γ-CuI [F4̄3m] was studied in GGA-PBE, where its V/N equals 28 Å³ per atom. When it is measured, the volume is 27.74 Å³/atom (diffraction).
SnGe₆C [P3m1] was studied in DFT-LDA, where its V/N equals 21 Å³ per atom.
CsScF4 [I-4m2] (on the lattice of CsGaF4) was studied in SevenNet-l3i5 (machine-learned potential), where its B0 equals 16 GPa.
Within GGA-PBEsol, fcc Ag (-1.5% uniaxial strain parallel to [110]) is found to have a ρ of 10.82 g/cm^3, a mean distance to the closest neighbouring atom of 2.822 angstrom, a distance from silver to the closest atom in its first coordination shell of 2.822 angstrom, a maximum first-shell bond length around silver of 2.872 angstrom and an average strain perpendicular to the loading direction of 0.569 %. When unstrained Ag (cubic close-packed, Fm-3m) is measured, the density is 10.5 g/cm³.
ordered ZrS₀.₅Se₁.₅ [P3m1] was studied in MACE-MPA-0+D3(BJ) (machine-learned potential) (remark: without LO-TO splitting), where its highest Γ-point phonon frequency equals 302 cm-1.
Within GGA-PBE, Li2AuAl3O6 [C2/m] is found to have a ρ of 5.086 g/cm^3, a mean distance to the closest neighbouring atom of 1.895 angstrom, an a of 14.25 angstrom, a unit-cell parameter b of 2.917 angstrom, a lattice parameter c of 6.660 angstrom and an angle between the a and c axes of the conventional cell of 113.8 °.
LaTaO₄ [Cmmm] was studied in GGA-PBEsol, where its V/N equals 15 Å³ per atom. In the lab, LaTaO4 (Cmc21) shows a volume of 13.72 Å³/atom (diffraction).
Cu₂SnF₆ [P3̄1m] was studied in GGA-PBE, where its softest optical mode frequency at q = 0 (negative if unstable) equals 74.47 cm-1.
Within DFT-LDA, ordered Cd₀.₂Zn₀.₈Se [I4̄m2] is found to have a formation energy from the elements of -0.6 eV atom⁻¹.
Al₇Mo [Pm3̄] was studied in GGA-PBEsol, where its electronic density of states near the Fermi level (within about 0.2 eV) equals 0.261 states/eV per atom.
S [P3₂21] was studied in GW (G₀W₀@LDA), where its calculated band gap equals 4.4 eV. Experimentally, S (Fddd) has a band gap of 2.65 eV (direct).
Within r²SCAN, ordered Sn₀.₀₆₂₅Ge₀.₀₆₂₅Si₀.₈₇₅ [P4̄2m] (+4.5% uniaxial strain parallel to [001]) is found to have a V/N of 21 Å³ per atom.
Within PET-MAD-S 1.6 (machine-learned potential), Li₄AgF₅ [R3̄m] is found to have a B0 of 74 GPa.
hexagonal-diamond Ge [P63/mmc] (+1.5% biaxial strain in the (0001) plane) was studied in SevenNet-l3i5 (machine-learned potential) (remark: without LO-TO splitting), where its highest Γ-point phonon frequency equals 216 cm-1. As measured, unstrained Ge (4-layer polytype, P63/mmc) has a highest zone-centre phonon of 299 cm⁻¹ (powder, Raman).
Within PBE+D3(BJ), ordered Cd₀.₅Zn₀.₅O [P3m1] (+2.4% (0001) biaxial strain) is found to have a V/N of 15 Å³ per atom.
Within SCAN, ordered Si₀.₇₅Ge₀.₂₅O₂ [C2] is found to have a conduction-band effective mass of 0.57 m_e.